First-principles data

PbAs2O6 (P-31m) | r2SCAN | mass per unit volume 6.57 g/cm^3 | formation energy ΔE_cp relative to the most competing phases -67 meV atom⁻¹ | cohesive energy of the solid 4.24 eV per atom; vs measured: density = 6.42 g/cm³ (288 K, specific gravity 15/15 C, crystalline salt)
Hf3Cu2Ag (Fd-3m), (110) surface plane | r2SCAN | γ_surf 1.77 J/m^2
TeSe2 (C2) | QSGW | QSGW direct band gap 1.44 eV
Sc5O2N3 (C2/m), (101) surface plane | r2SCAN | vacuum work function 2.05 eV
Y11Ta4TcO28 (P1) | r2SCAN | shear modulus μ 88 GPa | E 223 GPa
Ta3InC2 (P63/mmc) | a learned potential, on slabs that it relaxed and DFT didn't | area-weighted surface energy of the Wulff shape (MLIP-relaxed slabs, no DFT relaxation) 2.45 J/m^2 | area fraction of the dominant facet family in the Wulff shape (MLIP-relaxed slabs, no DFT relaxation) 30 % | equilibrium crystal shape (ECS) flatness (slabs relaxed by ML potential, not DFT) 1 | elongation of the Wulff polyhedron based on surface slabs relaxed by a machine-learned force field instead of DFT 1 | Wulff particle sphericity Ψ (surface slabs relaxed by a machine-learning force field, not DFT) 0.94
AlIr2O6 (Pbcn) | r2SCAN | formation energy from the elements -1.50 eV per atom
Ca10NiCr9O40 (I-4m2) | r²SCAN+U | formation energy from the elements -2.31 eV per atom
CsTi3Sb4Te (P6/mmm) | r²SCAN+rVV10 | formation energy from the elements -0.58 eV per atom
LiZr3Zn4 (Im-3m) | r2SCAN | formation energy from the elements -0.23 eV per atom
Ac3O4 (P-3m1) | PBEsol | shear modulus μ 27 GPa | E 73 GPa
Pb3O4 (P21/c) | r2SCAN | optical dielectric constant calculated with r2SCAN 5.32
CuReO4 (P2/c) | r2SCAN | bulk elastic modulus 104 GPa; vs measured: CuReO4 (I41cd): bulk modulus = 26 GPa (295 K, synchrotron X-ray diffraction in a diamond anvil cell with helium)
Ho2Ni2Pb (Cmmm) | r2SCAN | mass per unit volume 10.73 g/cm^3 | formation energy ΔE_cp relative to the most competing phases -3 meV atom⁻¹ | Fermi-level density of states 0.58 per eV per atom
Sr5PtBi3 (P63/mcm) | r²SCAN+rVV10 | bulk elastic modulus 35 GPa
Ti6Ru6OsAl (R-3m) | r2SCAN | theoretical bandgap energy 0.00 eV